GGA-PBE gives YLiOTe in P3m1 a volume of 21.5 Å^3/atom. rigid-ion Morse (force field) gives Ge$_3$SiO$_8$ in No. 71 a volume of 9.1 Å^3/atom. DFT-LDA gives AlB$_7$N$_8$ in No. 25 a volume of 9.4 Å^3/atom. GGA-PBEsol predicts that IrNiSi4 in R-3m (at 2.5 GPa) has a volume of 14.0 Å^3/atom. PET-MAD-S 1.6 (machine-learned potential) predicts that InGaAl2N4 in I-4 (-1.2% uniaxial strain along [100]) has a volume of 11.8 Å^3/atom. PET-OMAD-S (machine-learned potential) predicts that Sc$_5$InYN$_7$ in No. 8 (+1% equibiaxial strain in (001)) has a volume of 12.0 Å^3/atom. PET-OMat-S (machine-learned potential) gives SnSi$_7$Ge$_8$ in No. 6 (+1% equibiaxial strain in (100)) a volume of 23.1 Å^3/atom. PBE+D3(BJ) predicts that zinc-blende GaP has a volume of 20.3 Å^3/atom. In experiments on GaP (F-43m), the volume is 20.24 Å³/atom (diffraction). r²SCAN gives RuLaSi in No. 129 (-4.5% equibiaxial strain in (001)) a volume of 20.9 Å^3/atom. Experimentally, unstrained RuLaSi (P4/nmm) has a volume of 20.92 Å³/atom (diffraction). GGA-PBE gives SiGe in Pnma a volume of 22.0 Å^3/atom. PBE+D3(BJ) gives WVS3Se in P3m1 a volume of 17.5 Å^3/atom. PET-OMat-S (machine-learned potential) gives NiCo$_5$Ta$_2$Ti$_2$ in No. 99 a volume of 13.3 Å^3/atom. GGA-PBE predicts that VInC$_2$ in No. 156 has a volume of 14.0 Å^3/atom. rev-vdW-DF2 gives Mo$_2$SSe$_3$ in No. 44 a volume of 19.8 Å^3/atom. GGA-PBE gives intermetallic ErCoIn4 in Pmma a volume of 21.9 Å^3/atom. r²SCAN+SOC predicts that ZrHfN$_2$ in No. 187 has a volume of 11.8 Å^3/atom. SCAN predicts that SnTiSr$_2$O$_6$ in No. 123 has a volume of 12.7 Å^3/atom. DFT-LDA gives In2TeSe in P4/mmm (at 6 GPa) a volume of 22.6 Å^3/atom. PET-OMAD-S (machine-learned potential) gives PbBi in No. 166 a volume of 32.7 Å^3/atom. MACE-MPA-0 (machine-learned potential) gives Ga3AlP3As in R3m a volume of 21.5 Å^3/atom. GGA-PBE gives HfTi$_4$CN$_4$ in No. 160 (-1% strain applied along the [11$\bar{2}$0] axis) a volume of 10.1 Å^3/atom. rigid-ion Morse (force field) predicts that Zn$_2$Mg$_3$O$_5$ in No. 12 (-3% strain applied along the [001] axis) has a volume of 9.2 Å^3/atom. GGA-PBE gives MoTaHfC$_3$ in No. 5 a volume of 11.3 Å^3/atom. GGA-PBEsol predicts that orthorhombic PtSi in Pnma (-1.5% biaxial strain in the (001) plane) has a volume of 14.7 Å^3/atom. In experiments on unstrained PtSi (Pnma), the volume is 14.79 Å³/atom (diffraction).